In4Au5Ni (C2/m, no. 12) / TM / near-Fermi-level density of states (DOS, window half-width ≈ 0.2 eV): 0.424 states/eV per atom
Ta3Hf2Cr3C8 (P2/m, no. 10) / r2SCAN / near-Fermi-level density of states (DOS, window half-width ≈ 0.4 eV): 0.285 states/eV per atom / degree of spin polarisation around E_F: 38.59 % / maximum local spin moment: 2.351 Bohr magnetons
Bi2S3 (P31c), +1.6% biaxial strain in the (0001) plane / MN12-SX / calculated energy gap: 1.77 eV [expt.: unstrained Bi2S3 (orthorhombic, Pnma): band gap = 1.25 eV]
ludlockite Fe4PbAs10O22, -1% (001) biaxial strain / rVV10 (remark: not the ground state; without LO-TO splitting) / highest phonon wavenumber at q = 0 (without LO–TO splitting): 726 cm^-1
PdNa2I6 (R-3, no. 148) / rev-vdW-DF2 / c33: 19.89 GPa / c44: 8.65 GPa / VRH Poisson's ratio: 0.302 / orientationally averaged effective hole mass (harmonic average): 0.523 m_0
HfZrTaS6 (R3), on the lattice of HfZrTaSe6 / TASK / near-Fermi-level density of states (DOS, window half-width ≈ 0.2 eV): 0.524 states/eV per atom
C23H12F3NO6Se4 (P-1, no. 2) / rVV10 / heat of formation: -0.32 eV/atom
In2Ba3O6 (I4/mmm, no. 139), +1.5% uniaxial strain parallel to [100] / optB88-vdW / calculated energy gap: 0.95 eV [expt.: unstrained In2Ba3O6 (tetragonal, I4/mmm): band gap = 2.8 eV (powder)]
PbMn2 (P-62m, no. 189) / SCAN+rVV10 (remark: doubtful: it includes the strain energy of another functional's geometry) / heat of formation: 0.34 eV/atom
CdPt5Co4 (P4/mmm, no. 123) / PET-OMat-S (machine-learned potential) (remark: without LO-TO splitting) / highest phonon wavenumber at q = 0 (without LO–TO splitting): 232 cm^-1
Ge2SiN4 (I-42d, no. 122) / r2SCAN / mean atomic volume: 10.7 Å³ per atom
SrCuNi2F8 (Cmmm) / PBEsol+DMFT / largest lasting magnetic moment of any d shell in the paramagnetic regime: 1.935 Bohr magnetons / highest instantaneous on-site magnetic moment of the d electrons: 1.952 Bohr magnetons
Pt7Mn (I4/mmm, no. 139), +1.5% strain along the [110] axis, no transverse cell relaxation / N12 / near-Fermi-level density of states (DOS, window half-width ≈ 0.2 eV): 1.172 states/eV per atom / degree of spin polarisation around E_F: 20.40 % / maximum local spin moment: 3.598 Bohr magnetons
Mg2CuPt2MnTi2 (P-4m2, no. 115) / MACE-MPA-0 (machine-learned potential) / shear modulus (VRH average): 41.51 GPa / Hill Young's modulus E_H: 111.9 GPa / c11: 207.2 GPa / c12: 47.30 GPa / c13: 112.5 GPa / c33: 142.8 GPa
Mg3Hg2SSe4 (R3m, no. 160) / PBEsol / mean atomic volume: 26.5 Å³ per atom
NiZrAs (Cmcm, no. 63), -1.6% (001) biaxial strain / rev-vdW-DF2 / near-Fermi-level density of states (DOS, window half-width ≈ 0.2 eV): 0.777 states/eV per atom / strain energy per atom: 4.759 meV per atom / half-trace of the in-plane stress tensor (compression negative): -2.789 GPa
V4N (Pm-3m, no. 221), +0.5% (110) biaxial strain / r2SCAN+rVV10 / near-Fermi-level density of states (DOS, window half-width ≈ 0.2 eV): 1.110 states/eV per atom / strain energy per atom: -0.571 meV per atom / half-trace of the in-plane stress tensor (compression negative): -1.450 GPa
RuO4 (C2/c), at 1 GPa / DSH / calculated direct band gap: 5.415 eV
Al3Sc2YN6 (Cm, no. 8) / PET-MAD-S 1.6 (machine-learned potential) / heat of formation: -1.60 eV/atom
Ga2Ir3Sr (P6/mmm, no. 191) / PET-OMAD-S (machine-learned potential) / c44: 82.91 GPa / VRH Poisson's ratio: 0.295 / speed of sound (longitudinal, polycrystalline): 4.569 km/s / transverse sound velocity v_t of the polycrystalline aggregate: 2.464 km/s / Θ_D (elastic): 316.2 K
SnSe (I4/m, no. 87) / PBEsol / effective mass of electrons: 0.42 m_0
Ga2ZnCoSr (P4/mmm, no. 123) / PBEsol / reflectivity at 589 nm: 52.61 % / optical constant n at 589 nm: 4.130 / extinction coefficient k at 589 nm: 2.923 / optical constant n at 193 nm: 1.061 / extinction coefficient k at 193 nm: 1.977
Hg8Pt (I4/mmm, no. 139) / LDA / near-Fermi-level density of states (DOS, window half-width ≈ 0.2 eV): 0.452 states/eV per atom
Sn3Pb4Te7 (R3m, no. 160), (0001) plane strained biaxially by -3.6%, remaining dimensions unchanged / PBEsol / calculated energy gap: 0.00 eV